First-principles data

* MoTeO6 [R-3, rhombohedral]: HSE06 calculated electronic band gap 2.88 eV
* Ba2ZnO2Cl2 [I4/mmm, tetragonal]: r2SCAN calculated electronic band gap 2.09 eV
* ArFeF4 [P2_1/c, monoclinic]: r²SCAN+U calculated electronic band gap 1.54 eV
* Ba3NbVO8 [R3m]: HSE06 calculated electronic band gap 5.53 eV
* FeRhIr [P4/mmm, tetragonal]: r2SCAN calculated electronic band gap 0.00 eV
* SrCdHf2O6 [Pmn2_1, orthorhombic]: G0W0 with spin-orbit coupling calculated electronic band gap 4.93 eV
* strontium germanate [Pm-3m, cubic]: GW (G0W0 from r²SCAN) calculated electronic band gap 2.58 eV; vs measured: band gap 2.7 eV (cubic perovskite)
* RbMgCuC4 [I-4m2, tetragonal]: r2SCAN calculated electronic band gap 2.47 eV
* potassium dititanate [C2/m, monoclinic]: HSE06 calculated electronic band gap 5.05 eV
* Zn2Sn2AsP3 [R3m]: r2SCAN calculated electronic band gap 0.09 eV
* Cu4NiSi2S7 [P1, triclinic]: r2SCAN calculated electronic band gap 0.21 eV
* calcium silicon nitride [I-42d, tetragonal]: r²SCAN+rVV10 calculated electronic band gap 4.50 eV; vs measured: CaSiN2 (orthorhombic, Pbca): optical gap 4.16 eV (approximate value, diffuse reflection spectrum)
* BaMgMo2O8 [C2/c]: HSE06 calculated electronic band gap 5.81 eV
* rh-indium sesquioxide: DD-r²SCANH with spin-orbit coupling calculated electronic band gap 3.62 eV; vs measured: optical gap 3.7 eV (corundum (α))
* Ba2PdTeO6 [I4/m, tetragonal]: r2SCAN calculated electronic band gap 1.17 eV
* calcium antimonide [I-43d, cubic]: r2SCAN calculated electronic band gap 1.44 eV
* K2MgHfSe4 [P2/c]: HSE06 calculated electronic band gap 2.50 eV
* Mn6AlB2 [I4/mcm, tetragonal]: r2SCAN calculated electronic band gap 0.00 eV
* sulvanite-type Cu3NbTe4 [P-43m]: r²SCANh calculated electronic band gap 1.64 eV
* Ge5Sb4I10 [P-3m1, trigonal]: HSE06 calculated electronic band gap 0.26 eV
* BaZr2O5 [Cmmm, orthorhombic]: HSE06 calculated electronic band gap 4.37 eV
* Cs2TlGaCl6 [Fm-3m]: HSE06 calculated electronic band gap 3.22 eV
* cubic rubidium perchlorate [F-43m, cubic]: HSE06 calculated electronic band gap 7.24 eV
* CsKPd2F6 [Fm-3m, cubic]: HSE06 calculated electronic band gap 3.63 eV
* AgI [P63/mmc]: HSE06 calculated electronic band gap 2.00 eV; vs measured: AgI (phase not stated): band gap 2.9 eV (approximate)
* Co2TaSn [I4/mmm, tetragonal]: PBE calculated electronic band gap 0.00 eV
* LiCuSe [I4/mmm, tetragonal]: r²SCANh calculated electronic band gap 2.70 eV
* NaY2TeBr5 [Pm, monoclinic]: HSE06 calculated electronic band gap 2.40 eV
* BaSm2Te4 [Pnma]: HSE06 (remark: 4f levels left out) calculated electronic band gap 1.34 eV
* Cu2HgCl4 [P-42m, tetragonal]: HSE06 calculated electronic band gap 1.72 eV
* alpha-cobalt sulphate: r2SCAN calculated electronic band gap 1.76 eV
* Zr2Te3Br [P2_1/m, monoclinic]: r²SCAN+rVV10 calculated electronic band gap 0.00 eV